DFT results

## CuPt-ordered Ga0.5Al0.5As, +3% uniaxial deformation along [1-100]
HSE06@PBE results
calculated smallest direct gap: 1.047 eV

## tetragonal SnSe (stannous selenide) (space group P4/nmm, #129)
rSCAN results
remark: doubtful: the gap is so narrow that the bands may be crossed or inverted
calculated smallest direct gap: 0.318 eV
experiment: SnSe (Pnma): smallest direct gap 1.3 eV (bulk)

## tetragonal GaAl2PAs2 (space group I-4m2, #119), under biaxial strain of +3% in the (001) plane
PBE results
calculated smallest direct gap: 0.947 eV

## cubic CaSO4 (anhydrous calcium sulfate) (space group F-43m, #216), pressurized to 1 GPa
PBEsol+D3 results
calculated smallest direct gap: 5.246 eV

## rhombohedral ordered Mg0.5Cd0.5Te (space group R3m, #160), under biaxial strain of -0.75% in the (0001) plane
PBEsol results
calculated smallest direct gap: 1.290 eV

## rhombohedral GaAsP2S6 (space group R3, #146), keeping the GaAsP2Se6 lattice
PBE0@PBE results
calculated smallest direct gap: 2.479 eV

## rhombohedral MgCdSn2O6 (space group R3, #146)
GW (G0W0@PBE) results
calculated smallest direct gap: 3.027 eV

## cubic Ba2BiTaO6
PBE results
calculated smallest direct gap: 2.732 eV
experiment: Ba2BiTaO6 (R-3): band gap 3.2 eV (film, 40 nm, optical absorption)

## macedonite (lead(II) titanate), under biaxial strain of -1% in the (001) plane
PBE0 results
calculated smallest direct gap: 4.621 eV

## rhombohedral ordered Ga0.5Al0.5N (space group R-3m, #166)
r2SCAN results
calculated smallest direct gap: 3.549 eV

## trigonal ZrSSe (space group P3m1, #156)
LDA results
calculated smallest direct gap: 1.125 eV

## Zr2HfTiO8 (space group Immm), +1.6% biaxial strain in the (001) plane
PBEsol results
calculated smallest direct gap: 2.507 eV

## δ-gallium monoselenide, +1% uniaxial deformation along [11-20]
rev-vdW-DF2 results
calculated smallest direct gap: 0.584 eV
experiment: GaSe (P63mc): band gap 3.0 eV (film, 2 layers, 77 K, scanning tunnelling spectroscopy)

## fluorite-type SrCl2 (space group Fm-3m)
PBE results
calculated smallest direct gap: 5.522 eV
experiment: band gap 7.5 eV (Cl K and L2)

## tetragonal Cd4SnSiO8 (space group I-4, #82), +0.75% uniaxial deformation along [001]
HSE06@PBE results
calculated smallest direct gap: 2.477 eV

## InGaSe2 (space group P-3m1), -2.4% biaxial strain in the (0001) plane
HSEsol results
calculated smallest direct gap: 1.645 eV

## monoclinic InAuS3 (space group Cc, #9), under biaxial strain of -0.75% in the (001) plane
HSE06@PBE results
calculated smallest direct gap: 2.409 eV

## monoclinic InAl5P6 (space group Cm, #8), -1% uniaxial deformation along [010]
HSE06@PBE results
calculated smallest direct gap: 2.641 eV

## rhombohedral Mg2SnGeO6 (space group R3, #146), +1.6% uniaxial deformation along [1-100]
HSE06@PBE results
calculated smallest direct gap: 4.909 eV

## rock-salt AgCl (space group Fm-3m)
r2SCAN results
calculated smallest direct gap: 3.543 eV
experiment: smallest direct gap 5.1 eV (roughly, at an unstated temperature, from the absorption edge)

## rhombohedral CdZnSi2S6 (space group R3, #146), [11-20]–[1-100] shear strain: +1.12%
HSE06@PBE results
calculated smallest direct gap: 2.443 eV

## rhombohedral Ga2Al3P3As2 (space group R3m, #160), under biaxial strain of -0.75% in the (0001) plane
PBE results
calculated smallest direct gap: 1.265 eV

## orthorhombic Mg2CdZn2Te5 (space group Imm2, #44), under biaxial strain of -1.5% in the (010) plane
PBEsol results
calculated smallest direct gap: 1.405 eV

## rhombohedral InAlMgO4 (space group R3m, #160), [11-20]–[0001] shear strain: +1.5%
HSE06+D4 results
calculated smallest direct gap: 4.258 eV